DFT results

LaScO3 in P-3m1 | PBEsol | electron effective mass 1.68 m_e
half-Heusler TaFeSb | PBEsol | volume 17.0 Å³/atom
PdPtGe₂ (palladium platinum germanide) in P4mm | MACE-MPA-0 (machine-learned potential) (remark: without LO-TO splitting) | highest zone-center phonon 204 cm-1
Cd₃B₂Ge₃C₂ in P6̄m2, under 3 GPa pressure | PBEsol+D3(BJ) | calculated band gap 0.00 eV
ZrSe2, sheet | PW91 | electron affinity 5.15 eV
intermetallic RuCoAl₂ in P4/mmm, under 3 GPa pressure | PBEsol | calculated band gap 0.00 eV
W3Cr3B in Fd-3m | PBE | magnetic moment 0.00 μB/atom
Ba₃SnTi₂O₉ (barium tin titanium oxide) in P4/mmm, uniaxial [001] strain of -1.6% | PBE | calculated band gap 1.73 eV
ordered Ge₀.₇₅Si₀.₂₅O₂ in C2/m | rigid-ion Morse (force field) | volume 9.1 Å³/atom
V2CrMnO6 in P21/m | PBE+U | largest spin moment on one atom 4.590 μB
TaWTe₈ (tantalum tungsten telluride) in P422, uniaxial [001] strain of -1.5% | PBE+D3(BJ) | density of states within about 0.2 eV of the Fermi level 0.431 states/eV per atom | energy relative to the unstrained cell 1.910 meV/atom | uniaxial stress, positive in tension -1.438 GPa
intermetallic Fe₅Pt₃Ni₂ in P4/mmm, ε = +1.5% along [100], all other strain components zero | PBE | magnetic moment 1.66 μB/atom
orthorhombic Ni₂Ge, -1% (100) biaxial strain | PBE | volume 11.9 Å³/atom
Gd₂O₂Te in I4/mmm | PBEsol | volume 19.2 Å³/atom [experiment: volume = 19.67 Å³/atom (diffraction)]
intermetallic MgY₄ScFe₂ in R3̄m | PBEsol | magnetic moment 0.32 μB/atom
AuInS₂ (gold indium sulfide) in P3m1 | PBEsol | density of states within about 0.2 eV of the Fermi level 0.189 states/eV per atom | mean Fermi velocity 3.839 10⁵ m/s